Calculated properties

InGa2BP4 [R3m] | DFT-r2SCAN | calculated largest Eg near the Fermi energy 0.356 eV | calculated occupied-unoccupied gap 0.356 eV
MgCdZnS₃ [C2, monoclinic], point defect Hg_Cd, 1 of 5 replaced | DFT (LDA) | calculated largest Eg near the Fermi energy 1.754 eV | calculated occupied-unoccupied gap 1.754 eV
Cr₃GaTiSe₈ [R3m, rhombohedral], point defect Ti_Cr⁰, 26-atom host supercell | DFT-HSE06 (remark: doubtful) | calculated largest Eg near the Fermi energy 0.638 eV
BaAgF₅ [P1̄, triclinic], point defect Br_F (site 2 of 5), 1 of 20 replaced | HISS | calculated largest Eg near the Fermi energy 4.404 eV | calculated occupied-unoccupied gap 3.202 eV
Sr3NBi [Pm-3m] | DD-r2SCANH | calculated largest Eg near the Fermi energy 1.107 eV | calculated occupied-unoccupied gap 1.107 eV; vs lab value: band gap = 0.89 eV (powder, diffuse reflectance)
NaSr₂RuO₆ [P2₁/c, monoclinic], point defect V_O⁰ (site 2 of 3), 40-atom host supercell | DFT-HSE06 (remark: doubtful) | calculated largest Eg near the Fermi energy 0.677 eV
K₂WO₃S [P1̄, triclinic], point defect Ta_W, 1 of 4 replaced | DFT-HSE06 | calculated largest Eg near the Fermi energy 2.632 eV | calculated occupied-unoccupied gap 1.879 eV | net spin magnetisation per cell 1 μB | largest local spin magnetic moment μ_spin 0.444 μB
Sr3CoC3N3 [P63/m], Ir substituting for Co, 1 in 4 | DFT (LDA) | calculated largest Eg near the Fermi energy 1.167 eV | calculated occupied-unoccupied gap 1.167 eV